{"formula": "Hf2MoPd", "sg": "No. 123", "xc": "PET-MAD-S 1.6 (machine-learned potential)", "remark": "without LO-TO splitting", "highest phonon wavenumber at q = 0 (without LO–TO splitting) [1/cm]": 210}
{"formula": "Cs3AuI2", "sg": "No. 139", "case": "at the lattice parameters of Rb3AuI2", "xc": "DFT (r2SCAN)", "remark": "without LO-TO splitting", "highest phonon wavenumber at q = 0 (without LO–TO splitting) [1/cm]": 96}
{"formula": "Sc2GaAl2N5", "sg": "No. 160", "xc": "r²SCAN+D3(BJ)", "remark": "without LO-TO splitting", "highest phonon wavenumber at q = 0 (without LO–TO splitting) [1/cm]": 764}
{"formula": "CsScS2", "sg": "P63/mmc", "case": "at 6 GPa", "xc": "DFT (PBEsol)", "remark": "without LO-TO splitting", "highest phonon wavenumber at q = 0 (without LO–TO splitting) [1/cm]": 392}
{"formula": "CaPdSb2O6", "sg": "No. 146", "xc": "DFT (r2SCAN)", "remark": "without LO-TO splitting", "highest phonon wavenumber at q = 0 (without LO–TO splitting) [1/cm]": 725}
{"formula": "MnFeIn2", "sg": "No. 225", "xc": "DFT (r2SCAN)", "remark": "without LO-TO splitting", "highest phonon wavenumber at q = 0 (without LO–TO splitting) [1/cm]": 188}
{"formula": "Cs2PbMnBr6", "sg": "P-3m1", "xc": "DFT (r2SCAN)", "remark": "without LO-TO splitting", "highest phonon wavenumber at q = 0 (without LO–TO splitting) [1/cm]": 179}
{"formula": "In7As2Sb5", "sg": "No. 160", "case": "ε_[11-20] = -0.75%, uniaxial", "xc": "PET-MAD-S 1.6 (machine-learned potential)", "remark": "without LO-TO splitting", "highest phonon wavenumber at q = 0 (without LO–TO splitting) [1/cm]": 212}
{"formula": "ordered Cd0.25Hg0.75Te", "sg": "No. 121", "case": "+6.75% shear, axes [001] and [110]", "xc": "PET-OMat-S (machine-learned potential)", "remark": "without LO-TO splitting", "highest phonon wavenumber at q = 0 (without LO–TO splitting) [1/cm]": 136}
{"formula": "CsK2TlCl4", "sg": "P2/m", "xc": "hybrid DFT (HSE06)", "remark": "without LO-TO splitting", "highest phonon wavenumber at q = 0 (without LO–TO splitting) [1/cm]": 150}
{"formula": "alpha-ThSi2-type LaGe2", "sg": "No. 141", "case": "ε_[001] = +0.5%, uniaxial", "xc": "PET-MAD-S 1.6 (machine-learned potential)", "remark": "without LO-TO splitting", "highest phonon wavenumber at q = 0 (without LO–TO splitting) [1/cm]": 200}
{"formula": "Ga2Al2N3As", "sg": "No. 35", "case": "at the lattice parameters of Ga2Al2N3P", "xc": "DFT (r2SCAN)", "remark": "without LO-TO splitting", "highest phonon wavenumber at q = 0 (without LO–TO splitting) [1/cm]": 610}
{"formula": "In3AlNSb3", "sg": "No. 38", "case": "+3% shear, axes [010] and [001]", "xc": "PET-OMAD-S (machine-learned potential)", "remark": "without LO-TO splitting", "highest phonon wavenumber at q = 0 (without LO–TO splitting) [1/cm]": 447}
{"formula": "Zr4Ga3Si5", "sg": "Cm", "xc": "DFT (r2SCAN)", "remark": "without LO-TO splitting", "highest phonon wavenumber at q = 0 (without LO–TO splitting) [1/cm]": 374}
{"formula": "Cd2HgZnTe4", "sg": "No. 156", "xc": "Stillinger-Weber (force field)", "remark": "without LO-TO splitting", "highest phonon wavenumber at q = 0 (without LO–TO splitting) [1/cm]": 262}
{"formula": "NaK2Br3", "sg": "No. 139", "xc": "PET-MAD-S 1.6 (machine-learned potential)", "remark": "without LO-TO splitting", "highest phonon wavenumber at q = 0 (without LO–TO splitting) [1/cm]": 141}
{"formula": "NiSbO2", "sg": "No. 20", "case": "+3% axial strain along [100] at fixed cross-section", "xc": "DFT (r2SCAN)", "remark": "without LO-TO splitting", "highest phonon wavenumber at q = 0 (without LO–TO splitting) [1/cm]": 563}
{"formula": "Z phase (TaCrN)", "case": "-0.5% (100) biaxial strain", "xc": "DFT (PBEsol)", "remark": "without LO-TO splitting", "highest phonon wavenumber at q = 0 (without LO–TO splitting) [1/cm]": 601}
{"formula": "Hf3NbNi2", "sg": "No. 42", "xc": "PET-OMat-S (machine-learned potential)", "remark": "without LO-TO splitting", "highest phonon wavenumber at q = 0 (without LO–TO splitting) [1/cm]": 254}
{"formula": "rhombohedral Sb", "sg": "R-3m", "case": "+3.38% shear strain between [1-100] and [0001]", "xc": "optB88-vdW", "remark": "without LO-TO splitting", "highest phonon wavenumber at q = 0 (without LO–TO splitting) [1/cm]": 148, "observed": "Sb (R-3m): highest zone-centre phonon = 150 cm⁻¹ (at room temperature, by Raman spectroscopy, on crystalline antimony of 99.999% purity)"}
{"formula": "SrSnF6", "sg": "No. 225", "xc": "DFT (LDA)", "remark": "without LO-TO splitting", "highest phonon wavenumber at q = 0 (without LO–TO splitting) [1/cm]": 624}
{"formula": "BaPb2SnTe4", "sg": "No. 123", "xc": "DFT (r2SCAN)", "remark": "without LO-TO splitting", "highest phonon wavenumber at q = 0 (without LO–TO splitting) [1/cm]": 139}
{"formula": "InSbSeTe2", "sg": "No. 12", "case": "at the lattice parameters of BiSbSeTe2", "xc": "r²SCAN+D3(BJ)", "remark": "without LO-TO splitting", "highest phonon wavenumber at q = 0 (without LO–TO splitting) [1/cm]": 180}
{"formula": "AgBSe2", "sg": "No. 122", "xc": "PET-OMAD-S (machine-learned potential)", "remark": "without LO-TO splitting", "highest phonon wavenumber at q = 0 (without LO–TO splitting) [1/cm]": 572}
{"formula": "ordered Mg0.5Hg0.5Se", "sg": "No. 115", "case": "+3.6% (001) biaxial strain", "xc": "WC", "remark": "without LO-TO splitting", "highest phonon wavenumber at q = 0 (without LO–TO splitting) [1/cm]": 274}
{"formula": "SnPb3STeSe2", "sg": "No. 25", "xc": "optB88-vdW", "remark": "without LO-TO splitting", "highest phonon wavenumber at q = 0 (without LO–TO splitting) [1/cm]": 168}
{"formula": "Y2SiSe", "sg": "No. 123", "xc": "DFT (PBEsol)", "remark": "without LO-TO splitting", "highest phonon wavenumber at q = 0 (without LO–TO splitting) [1/cm]": 286}
{"formula": "Pt3TeS5", "sg": "Cm", "case": "+3% uniaxial strain along [010]", "xc": "r²SCAN+D3(BJ)", "remark": "without LO-TO splitting", "highest phonon wavenumber at q = 0 (without LO–TO splitting) [1/cm]": 358}
{"formula": "sulvanite-type Cu3NbTe4", "xc": "DFT (PBEsol)", "remark": "without LO-TO splitting", "highest phonon wavenumber at q = 0 (without LO–TO splitting) [1/cm]": 262}
{"formula": "ZrSn2S6", "sg": "No. 12", "xc": "rVV10", "remark": "without LO-TO splitting", "highest phonon wavenumber at q = 0 (without LO–TO splitting) [1/cm]": 313}
{"formula": "AuGaTe2", "sg": "No. 122", "case": "ε_[110] = +3.6%, uniaxial", "xc": "DFT (LDA)", "remark": "without LO-TO splitting", "highest phonon wavenumber at q = 0 (without LO–TO splitting) [1/cm]": 204}
{"formula": "CuSc2O", "sg": "No. 160", "case": "+3% (0001) biaxial strain", "xc": "DFT (PBEsol)", "remark": "without LO-TO splitting", "highest phonon wavenumber at q = 0 (without LO–TO splitting) [1/cm]": 342}